First-principles data

- Ti2AgAu in Pmm2, 1 + 1 superlattice: MACE-MPA-0 (machine-learned potential) θ_D from elastic constants 244.9 K
- ordered Al0.5Ga0.5 in Amm2, 3 + 3 superlattice: SOGGA (remark: doubtful: it relaxed to a cell whose proportions differ from the given one's by over 8%) DOS near E_F (about ±0.4 eV) 0.376 states/eV per atom
- LaScZr2P4 in P2/m, 1 + 1 superlattice: DFT-r2SCAN density ρ 4.925 g/cc, average nearest-neighbor distance 2.690 Å, lattice constant a 6.681 Å, b-axis length 3.852 Å, c lattice constant 6.796 Å, angle between the a and c axes of the conventional cell 109.1 degrees
- La2SeSF2 in P21/m, 2 + 2 superlattice: DFT-HSE06 average distance between S and its 13 nearest neighbours 3.236 Å, average distance between Se and its 13 nearest neighbours 3.272 Å
- BGe2As in I-42d: PET-MAD-S 1.6 (machine-learned potential) average volume per atom 17.8 Å³ per atom
- magnesium sesquicarbide (Mg2C3) in C2/m: DFT (LDA) computed energy band gap 1.54 eV
- Ca3Sr3SeTeS4 in P1, 1 + 1 superlattice: M08-SO computed energy band gap 4.69 eV
- W2TiTa in Pmma, 2 + 2 superlattice: DFT-PBEsol reflectance at 589 nm 50.01 %, n at 589 nm 2.902, extinction coefficient k at 589 nm 2.828, n at 193 nm 1.115, extinction coefficient k at 193 nm 3.028
- RhIrFe2Ti4 in P4/mmm, 1 + 1 superlattice: WC formation enthalpy -0.62 eV per atom
- WMoSn2O8 in Imm2, 1 + 1 superlattice: DFT-HSE06 largest on-site spin moment 2.447 μB
- Cd5Ag in P4/mmm: DFT (LDA) DOS near E_F (about ±0.4 eV) 0.361 states/eV per atom
- ZnSbP in R3m: MS0 (remark: doubtful: it includes the strain energy of another functional's geometry) formation enthalpy 0.24 eV per atom
- AuAgPt6 in P4/mmm, 2 + 2 superlattice: EAM (force field) average volume per atom 15.3 Å³ per atom
- CuAgRbCsTe2 in P-6m2, 2 + 2 superlattice: DFT (LDA) computed energy band gap 0.19 eV
- Mn2WVTa4 in P4/mmm, 1 + 1 superlattice: DFT-PBEsol average volume per atom 15.0 Å³ per atom
- FeAlAg2Cl6I2 in P1, 1 + 1 superlattice: DFT-HSE06 (remark: doubtful: it relaxed to a cell whose proportions differ from the given one's by over 8%) formation enthalpy -1.03 eV per atom
- Co3Mn in P4/mmm: BLYP DOS near E_F (about ±0.4 eV) 1.281 states/eV per atom, spin polarization P close to the Fermi level -23.18 %, largest on-site spin moment 2.911 μB [expt.: Co0.75Mn0.25 (alloy, Fm-3m): ordered moment = 0.6 μB (for Co, average moment)]
- LuScNi2Al4 in C2/m, 2 + 2 superlattice: SevenNet-l3i5 (machine-learned potential) bulk modulus 99 GPa
- Sr2SiGeO6 in Pmma, 2 + 2 superlattice: rigid-ion Morse (force field) Hill-averaged shear modulus G_H 99.50 GPa, Hill Young's modulus E_H 257.3 GPa, polycrystalline Poisson's ratio ν (Hill average) 0.293, longitudinal sound velocity v_l (polycrystalline) 7.721 km s⁻¹, shear sound speed (polycrystalline) 4.178 km s⁻¹, θ_D from elastic constants 627.3 K
- ScKO2 in P63/mmc: DFT-HSE06 median energy of optical transitions 10.49 eV
- Cu2RbKC4 in P4/mmm, 1 + 1 superlattice: DFT-r2SCAN formation enthalpy 0.18 eV per atom
- PbSnCdCa4 in R3m, 1 + 1 superlattice: DFT-PBEsol DOS near E_F (about ±0.4 eV) 0.273 states/eV per atom
- V2B3 in Cmcm: DFT-PBEsol average volume per atom 8.1 Å³ per atom [expt.: volume = 8.41 Å³/atom (diffraction)]
- Si2Ge2N4SO in Cm, 1 + 1 superlattice: MGGAC directional harmonic mean hole mass ⟨1/m_h*⟩⁻¹ 2.223 m₀